Computed values

W₂Se₃Te (P6̄m2), P3m1 configuration, 15% heteroatomic pairs by PET-MAD-S 1.6+D3(BJ) (machine-learned potential) → shear modulus (Hill average) 28.53 GPa, Young's modulus (Hill average) 70.54 GPa, highest zone-centre vibration of the computed cell 308.4 cm⁻¹, energy relative to the P3m1 order with 6% unlike pairs -0.162 meV/atom, Poisson's ratio (Hill average) 0.236
rock-salt MgS (Fm-3m) by PET-MAD-S 1.6 (machine-learned potential) → shear modulus (Hill average) 55.43 GPa, Young's modulus (Hill average) 135.7 GPa, elastic constant C11 153.0 GPa, elastic constant C12 46.22 GPa, elastic constant C44 56.82 GPa, Poisson's ratio (Hill average) 0.224
D03 Fe3Ga (Fm-3m), on the lattice of Fe3Al by PET-OMat-S (machine-learned potential) → shear modulus (Hill average) 42.17 GPa, Young's modulus (Hill average) 109.2 GPa, elastic constant C11 92.19 GPa, elastic constant C12 87.31 GPa, elastic constant C44 129.1 GPa, Poisson's ratio (Hill average) 0.295
Ru₄GeSi₃ (R3) by PET-OMAD-S (machine-learned potential) → shear modulus (Hill average) 86.11 GPa, Young's modulus (Hill average) 224.3 GPa, elastic constant C11 322.8 GPa, elastic constant C12 134.4 GPa, elastic constant C13 113.9 GPa, elastic constant C33 333.5 GPa
Ga₅N₄As (R3m) by GFN1-xTB (tight binding) → shear modulus (Hill average) 37.88 GPa, Young's modulus (Hill average) 98.37 GPa, elastic constant C11 138.5 GPa, elastic constant C12 53.47 GPa, elastic constant C13 47.42 GPa, elastic constant C33 158.8 GPa
ω-titanium by GFN1-xTB (tight binding) → shear modulus (Hill average) 41.65 GPa, Young's modulus (Hill average) 114.0 GPa, elastic constant C11 239.4 GPa, elastic constant C12 132.6 GPa, elastic constant C13 80.05 GPa, elastic constant C33 244.4 GPa [measured: shear modulus = 60 GPa (polycrystal, resonant ultrasound), Young's modulus = 152 GPa (polycrystal, resonant ultrasound), C11 = 178.9 GPa (300 K, measured polycrystal stiffness), C12 = 90.2 GPa (300 K, measured polycrystal stiffness), C13 = 60.8 GPa (300 K, measured polycrystal stiffness), C33 = 228.4 GPa (300 K, measured polycrystal stiffness)]
Zr₃Sn₃N₈ (R3̄m) by PET-OMat-S (machine-learned potential) → shear modulus (Hill average) 83.33 GPa, Young's modulus (Hill average) 215.2 GPa, elastic constant C11 292.7 GPa, elastic constant C12 121.4 GPa, elastic constant C13 104.0 GPa, elastic constant C33 302.0 GPa
Sr₂ZrTaO₆ (P4/mmm) by SevenNet-0 (machine-learned potential) → shear modulus (Hill average) 71.45 GPa, Young's modulus (Hill average) 186.6 GPa, elastic constant C11 317.4 GPa, elastic constant C12 79.93 GPa, elastic constant C13 84.11 GPa, elastic constant C33 309.0 GPa
TiAl₅ (P3̄m1) by PET-MAD-S 1.6 (machine-learned potential) → shear modulus (Hill average) 23.17 GPa, Young's modulus (Hill average) 63.87 GPa, elastic constant C11 121.3 GPa, elastic constant C12 67.16 GPa, elastic constant C13 62.86 GPa, elastic constant C33 165.8 GPa
TiSiO4 (I-4) by PBEsol → shear modulus (Hill average) 25.29 GPa, Young's modulus (Hill average) 69.97 GPa, elastic constant C11 138.3 GPa, elastic constant C12 70.85 GPa, elastic constant C13 89.67 GPa
WZ indium phosphide by PBE → shear modulus (Hill average) 31.35 GPa, Young's modulus (Hill average) 80.13 GPa, elastic constant C11 105.6 GPa, elastic constant C12 42.70 GPa, elastic constant C13 31.00 GPa [measured: InP (F-43m): shear modulus = 34 GPa, Young's modulus = 89 GPa]
In₂PAs (I4̄2d) by PET-MAD-S 1.6 (machine-learned potential) → shear modulus (Hill average) 26.90 GPa, Young's modulus (Hill average) 70.24 GPa, elastic constant C11 82.93 GPa, elastic constant C12 49.29 GPa, elastic constant C13 48.89 GPa, elastic constant C33 82.56 GPa
SiSe2 (I-42d) by PBE → shear modulus (Hill average) 14.34 GPa, Young's modulus (Hill average) 34.49 GPa, elastic constant C11 38.74 GPa, elastic constant C12 -1.58 GPa, elastic constant C13 17.77 GPa
AlBNP (P3m1) by SevenNet-0 (machine-learned potential) → shear modulus (Hill average) 41.77 GPa, Young's modulus (Hill average) 112.7 GPa, elastic constant C11 184.9 GPa, elastic constant C12 91.50 GPa, elastic constant C13 89.20 GPa, elastic constant C33 212.9 GPa
CdZn₅S₅Se (P3m1) by Stillinger-Weber (force field) → shear modulus (Hill average) 31.74 GPa, Young's modulus (Hill average) 84.22 GPa, elastic constant C11 124.7 GPa, elastic constant C12 57.74 GPa, elastic constant C13 57.60 GPa, elastic constant C33 134.6 GPa
RbPb2AsBr2 (P-6m2) by r²SCAN → shear modulus (Hill average) 13.23 GPa, Young's modulus (Hill average) 34.53 GPa, elastic constant C11 40.64 GPa, elastic constant C12 23.17 GPa, elastic constant C13 20.42 GPa
tin monoxide (Fm3̄m) by PET-OMat-S (machine-learned potential) → shear modulus (Hill average) 32.71 GPa, Young's modulus (Hill average) 88.42 GPa, elastic constant C11 141.8 GPa, elastic constant C12 76.50 GPa, elastic constant C13 80.70 GPa, elastic constant C33 135.6 GPa
In2PSb (P3m1) by PBE → shear modulus (Hill average) 22.09 GPa, Young's modulus (Hill average) 56.89 GPa, elastic constant C11 74.86 GPa, elastic constant C12 32.98 GPa, elastic constant C13 23.41 GPa, elastic constant C33 93.67 GPa
rutile NiF2 (P42/mnm) by MACE-MPA-0 (machine-learned potential) → shear modulus (Hill average) 33.20 GPa, Young's modulus (Hill average) 89.80 GPa [measured: shear modulus = 45.9 GPa (rutile, 300 K, Hill average from single-crystal elastic constants, ultrasonic pulse)]
α-quartz silica (P3₂21) by SevenNet-l3i5 (machine-learned potential) → shear modulus (Hill average) 40.72 GPa, Young's modulus (Hill average) 84.68 GPa, elastic constant C11 80.14 GPa, elastic constant C12 -1.43 GPa, elastic constant C13 8.17 GPa, elastic constant C33 87.19 GPa [measured: shear modulus = 29.47 GPa (quartz, single crystal, effective shear modulus of the quartz crystal microbalance plate, not an isotropic average), Young's modulus = 76 GPa (quartz, single crystal, whisker, tensile along whisker axis), C11 = 86.05 GPa (alpha quartz, single crystal), C12 = 6.7 GPa (α (trigonal), single crystal, 298 K), C13 = 11.91 GPa (quartz, single crystal, constant electric field), C33 = 105.8 GPa (296 K, ultrasonic pulse-echo)]
alpha-magnesium chloride by LDA → shear modulus (Hill average) 15.45 GPa, Young's modulus (Hill average) 39.37 GPa, elastic constant C11 75.80 GPa, elastic constant C12 20.59 GPa, elastic constant C13 13.85 GPa
Ca₃SSe₂ (P3m1) by PET-MAD-S 1.6+D3(BJ) (machine-learned potential) → shear modulus (Hill average) 34.46 GPa, Young's modulus (Hill average) 85.04 GPa, highest zone-centre vibration of the computed cell 329.9 cm⁻¹, energy relative to the P-6m2 order with 38% unlike pairs -4.348 meV/atom
CaSrSn₂Se₆ (Fm3̄m) by SevenNet-l3i5 (machine-learned potential) → shear modulus (Hill average) 15.64 GPa, Young's modulus (Hill average) 42.10 GPa, energy relative to the Imm2 structure 252.6 meV/atom, Poisson's ratio (Hill average) 0.346, longitudinal speed of sound in a polycrystal 3.746 km/s, transverse speed of sound in a polycrystal 1.817 km/s
Hg2SSe (P3m1) by PBE+D3(BJ) (remark: doubtful) → shear modulus (Hill average) 11.45 GPa, Young's modulus (Hill average) 31.95 GPa, elastic constant C11 66.17 GPa, elastic constant C12 47.20 GPa, elastic constant C13 37.51 GPa, elastic constant C33 80.14 GPa
2H-gallium arsenide by LDA → shear modulus (Hill average) 44.41 GPa, Young's modulus (Hill average) 110.9 GPa, elastic constant C11 139.0 GPa, elastic constant C12 47.85 GPa, elastic constant C13 31.62 GPa [measured: GaAs (F-43m): shear modulus = 46.6 GPa, Young's modulus = 116 GPa]
ZrSi₇C₅Ge₃ (Pm) by PET-OMat-S (machine-learned potential) → shear modulus (Hill average) 80.74 GPa, Young's modulus (Hill average) 199.3 GPa
Ag₂Ni₃P (R3̄m) by PET-OMat-S (machine-learned potential) → shear modulus (Hill average) 54.79 GPa, Young's modulus (Hill average) 146.3 GPa, elastic constant C11 198.0 GPa, elastic constant C12 103.9 GPa, elastic constant C13 112.9 GPa, elastic constant C33 299.5 GPa
ZrSiC₂ (P3m1) by PET-OMAD-S (machine-learned potential) → shear modulus (Hill average) 48.67 GPa, Young's modulus (Hill average) 132.8 GPa, elastic constant C11 282.1 GPa, elastic constant C12 93.24 GPa, elastic constant C13 91.97 GPa, elastic constant C33 349.1 GPa
PdAgSn₂Al₂ (P6̄m2) by PET-OMat-S (machine-learned potential) → shear modulus (Hill average) 10.78 GPa, Young's modulus (Hill average) 30.65 GPa, elastic constant C11 98.51 GPa, elastic constant C12 80.17 GPa, elastic constant C13 46.85 GPa, elastic constant C33 69.43 GPa
Pt₃NiGe₂Si₂ (Pm) by SevenNet-0 (machine-learned potential) → shear modulus (Hill average) 30.44 GPa, Young's modulus (Hill average) 85.75 GPa
InB₂N₃ (P3m1) by PBEsol (remark: doubtful) → shear modulus (Hill average) 106.6 GPa, Young's modulus (Hill average) 277.4 GPa, elastic constant C11 327.3 GPa, elastic constant C12 168.8 GPa, elastic constant C13 119.7 GPa, elastic constant C33 685.5 GPa
Ti4GeC3 (P-43m) by PET-MAD-S 1.6 (machine-learned potential) → shear modulus (Hill average) 20.03 GPa, Young's modulus (Hill average) 57.26 GPa, elastic constant C11 178.2 GPa, elastic constant C12 113.1 GPa, elastic constant C44 14.32 GPa, Poisson's ratio (Hill average) 0.429